Simulation summary

Si7C3Ge4 in Imm2
functional: GFN1-xTB (tight binding)
volume per atom: 17.1 Å³/atom

CoNiGeSi in Pmc21
functional: DFT-PBEsol
volume per atom: 12.3 Å³/atom

MgZnO2 in R-3m
functional: MACE-MPA-0 (machine-learned potential)
volume per atom: 9.9 Å³/atom

titanium monosilicide in Cmmm
functional: DFT-r2SCAN
volume per atom: 14.4 Å³/atom

ZrSn2Si3O12 in P1
functional: DFT-PBEsol
volume per atom: 14.8 Å³/atom

K2PtCl6-type potassium hexachlorotitanate
functional: DFT-PBE
volume per atom: 27.9 Å³/atom
measured: volume = 26.08 Å³/atom (diffraction)

Ag3Bi2SbO6 in P-3m1
functional: DFT-r2SCAN
volume per atom: 15.1 Å³/atom

Sc2RuFeO6 in C2/m
functional: SevenNet-l3i5 (machine-learned potential)
volume per atom: 12.2 Å³/atom

TiGe2O6 in C2, -3% uniaxial strain along [001]
functional: PET-MAD-S 1.6 (machine-learned potential)
volume per atom: 14.9 Å³/atom

NbWSi4 in Amm2, (010) plane strained biaxially by +0.75%
functional: DFT-PBE
volume per atom: 14.6 Å³/atom

ordered Mg0.5Zn0.5SnO3 in Pmc21
functional: DFT-PBE
volume per atom: 11.4 Å³/atom

cadmium sulfite in P21/m
functional: DFT-r2SCAN
volume per atom: 12.5 Å³/atom

bismuth niobate in Cmmm, at 8 GPa
functional: MACE-MPA-0+D3(BJ) (machine-learned potential)
volume per atom: 13.8 Å³/atom
measured: BiNbO4 (P-1) at ambient pressure: volume = 13.55 Å³/atom (diffraction)

In2GaSb3 in P3m1
functional: DFT-PBEsol
volume per atom: 32.6 Å³/atom

rock-salt thallium(I) chloride
functional: DFT-PBEsol
volume per atom: 31.5 Å³/atom
measured: TlCl (Pm-3m): volume = 29.68 Å³/atom (diffraction)

B2 TiRu in Pm-3m
functional: DFT-PBEsol
volume per atom: 14.1 Å³/atom
measured: volume = 14.47 Å³/atom (diffraction)

WMo5N6 in C2/m, +2% axial strain in the [010] direction
functional: PET-OMAD-S (machine-learned potential)
volume per atom: 9.9 Å³/atom

Hf2ZrNiSi4 in Pm, +2% axial strain in the [010] direction
functional: DFT-PBEsol
volume per atom: 15.9 Å³/atom

half-Heusler MnCoTe
functional: DFT-PBE
volume per atom: 16.7 Å³/atom

ordered Mg0.5Zn0.5Se in P3m1, (0001) plane strained biaxially by -1.6%
functional: PET-OMAD-S+D3(BJ) (machine-learned potential)
volume per atom: 23.0 Å³/atom

hexagonal BaVSe3, (0001) plane strained biaxially by +3%
functional: MACE-MPA-0 (machine-learned potential)
volume per atom: 26.0 Å³/atom
measured: unstrained BaVSe3 (P63/mmc): volume = 24.87 Å³/atom (diffraction)

ordered W0.75Mo0.25O3 in Pmmm, +1% axial strain in the [100] direction
functional: CHGNet 0.3.0 (machine-learned potential)
volume per atom: 14.5 Å³/atom

PtNiSi2 in Pmn21
functional: DFT-PBE
volume per atom: 13.9 Å³/atom

Y3GaSb4 in P3m1, at 8 GPa
functional: DFT-PBE
volume per atom: 30.8 Å³/atom

ScAl3O6 in P-3m1, at 12 GPa
functional: rigid-ion Morse (force field)
volume per atom: 9.1 Å³/atom

BaSr2Cl6 in P-6, (0001) plane strained biaxially by -4.5%
functional: DFT-r2SCAN
volume per atom: 25.5 Å³/atom

PtCo3Ge2Si2 in Pm, at 12 GPa
functional: PET-MAD-S 1.6 (machine-learned potential)
volume per atom: 12.2 Å³/atom

HfSiO4 in P-6m2
functional: DFT-r2SCAN
volume per atom: 22.8 Å³/atom
measured: HfSiO4 (I41/amd): volume = 10.73 Å³/atom (diffraction)

CoNiAl in P3m1, (10-10) plane strained biaxially by -1.5%
functional: DFT-PBEsol
volume per atom: 11.2 Å³/atom

ordered Sr0.5Ca0.5SnO3 in Fm-3m, at 2.5 GPa
functional: DFT-PBEsol
volume per atom: 12.9 Å³/atom

NaBiTiSnO6 in R3
functional: PET-OMat-S (machine-learned potential)
volume per atom: 12.7 Å³/atom

HfMoN2 in P-6m2, at 15 GPa
functional: rev-vdW-DF2
volume per atom: 10.5 Å³/atom